First-principles data

LAK run on chalcopyrite CdGeAs₂ finished: calculated minimum direct band gap = 0.13 eV; vs measured: band gap = 0.57 eV
HISS run on zinc selenide ZnSe, on the r2SCAN structure finished: calculated minimum direct band gap = 2.86 eV; vs measured: band gap = 2.71 eV (298 K)
B3LYP run on barium chromium oxide Ba₃Cr₂O₈ (R-3m) finished: calculated minimum direct band gap = 2.38 eV
HSE06+D3 run on indium nitride InN finished: calculated minimum direct band gap = 0.81 eV; vs measured: band gap = 0.7 eV (photoluminescence)
B3LYP run on CuBaTeF (P4/nmm) finished: calculated minimum direct band gap = 2.53 eV; vs measured: band gap = 2.3 eV (298 K, bulk sample)
HSE06+D3 run on barium thorium selenide Ba₃ThSe₇ (Imm2) finished: calculated minimum direct band gap = 1.71 eV
r2SCANh run on cubic MoNa₂O₄ finished: calculated minimum direct band gap = 5.83 eV; vs measured: optical gap = 4.57 eV (absorption edge from [F(R)hv]^2 plot, UV-Vis diffuse reflectance)
PBE0 run on Fe2B2O5 (P-1), on the r2SCAN+U structure finished: calculated minimum direct band gap = 4.43 eV; vs measured: band gap = 3.6 eV (absorption edge from diffuse reflectance)